Simulation summary

Task: estimate the WC result for the (110) surface of W (Im-3m) (8.9 Å film).
Answer: vacuum work function 4.89 eV
Experiment gives the (110) surface of W (Im-3m) a work function of 5.25 eV ((110) face, clean surface before Cs exposure).

Q: What does GGA-PBEsol give for the (11-20) surface of MoGeC2 (P3m1) (8.0 Å film)?
A: The vacuum work function is 4.56 eV.

Task: estimate the GGA-PBE result for the (11-20) surface of WC-type NbN (P-6m2) (5.9 Å film).
Answer: vacuum work function 4.03 eV
In experiments on NbN (phase not stated), the work function is 3.92 eV.

Q: What does GGA-PBE give for a (010)-oriented surface of orthorhombic hafnium palladium silicide (HfPdSi) (No. 62) (d$_{slab}$ = 9.7 Å)?
A: The vacuum work function is 4.38 eV.

Task: estimate the LDA+SOC result for a sheet of TiSbSe2Te2 (Pm) (2 layers) (remark: doubtful).
Answer: vacuum work function 5.38 eV

Task: estimate the GGA-PBE result for a (11-20)-oriented surface of trigonal WSiC$_2$ (No. 156) (d$_{slab}$ = 7.8 Å).
Answer: vacuum work function 4.55 eV

Q: What does GGA-PBE give for a (101) surface slab of Mn-Ga compound MnGa (parent-cubic {111} orientation, thickness of about 9 Å, with replacement of the outermost gallium by aluminum)?
A: The vacuum work function is 4.58 eV.

Q: What does r²SCAN give for a (110)-oriented surface of half-Heusler MgNiBi (No. 216) (d$_{slab}$ = 11.1 Å)?
A: The vacuum work function is 4.16 eV.

Task: estimate the GGA-PBEsol result for the (100) surface of Ni2B (I4/mcm) (4.9 Å film).
Answer: vacuum work function 4.46 eV

Q: What does GGA-PBE give for a (100) surface slab of W$_3$Ge$_2$Si$_4$ (~12 Å thick ({112} of the parent tetragonal lattice), outermost Si replaced by V)?
A: The vacuum work function is 3.27 eV.

Q: What does BLYP give for the (001) surface of B20 MnSi (P213) (8.9 Å film)?
A: The vacuum work function is 3.72 eV.

Task: estimate the LDA result for a (100)-oriented surface of tetragonal thorium palladium silicide (ThPd$_2$Si$_2$) (No. 139) (d$_{slab}$ = 8.4 Å).
Answer: vacuum work function 4.35 eV

Task: estimate the LDA result for the (100) surface of orthorhombic NiGe (Pnma) (7.9 Å film).
Answer: vacuum work function 4.90 eV

Q: What does GGA-PBEsol give for a (10-10)-oriented surface of hexagonal Re-Co compound Re$_3$Co (No. 194) (d$_{slab}$ = 9.2 Å)?
A: The vacuum work function is 4.82 eV.

Task: estimate the GGA-PBEsol result for a (100)-oriented surface of orthorhombic ordered Hf$_{0.5}$Ti$_{0.5}$Si (No. 31) (d$_{slab}$ = 5.5 Å).
Answer: vacuum work function 4.01 eV

Task: estimate the LDA result for a (100)-oriented surface of tetragonal niobium chromium nitride (NbCrN) (No. 129) (d$_{slab}$ = 6.0 Å).
Answer: vacuum work function 4.21 eV

Q: What does vdW-DF-C09 give for a (0001)-oriented surface of hexagonal Mn-Sn compound Mn$_3$Sn (No. 194) (d$_{slab}$ = 8.5 Å)?
A: The vacuum work function is 4.38 eV.

Q: What does LDA give for a (010) surface slab of FeSb$_2$ (iron diantimonide) (approx. thickness 13 Å, Sn instead of the outermost Sb) (remark: doubtful)?
A: The vacuum work function is 4.07 eV.

Task: estimate the r²SCAN result for an ultrathin sheet of trigonal HfTe$_2$ (hafnium(IV) telluride) (No. 164) (3-layer).
Answer: vacuum work function 4.86 eV

Q: What does GGA-PBEsol give for a (11-20)-oriented surface of rhombohedral GaAl$_4$P$_2$Sb$_3$ (No. 160) (d$_{slab}$ = 6.2 Å)?
A: The vacuum work function is 5.01 eV.

Task: estimate the LAK result for an ultrathin sheet of rhombohedral C (carbon) (No. 166) (1-layer) (remark: doubtful).
Answer: vacuum work function 4.21 eV
As measured, C (graphene monolayer, P63/mmc) has a work function of 4.4 eV (monolayer, UPS).

Q: What does LDA give for a (001) surface slab of Mg-Cu-Al compound MgCuAl$_2$ (with a thickness of about 14 Å)?
A: The vacuum work function is 4.22 eV.

Q: What does r²SCAN give for a (001)-oriented surface of orthorhombic Co-Fe compound CoFe (No. 74) (d$_{slab}$ = 4.0 Å)?
A: The vacuum work function is 4.76 eV.

Q: What does optB88-vdW give for a (100)-oriented surface of orthorhombic Co-Pd compound CoPd (No. 59) (d$_{slab}$ = 6.6 Å)?
A: The vacuum work function is 4.42 eV.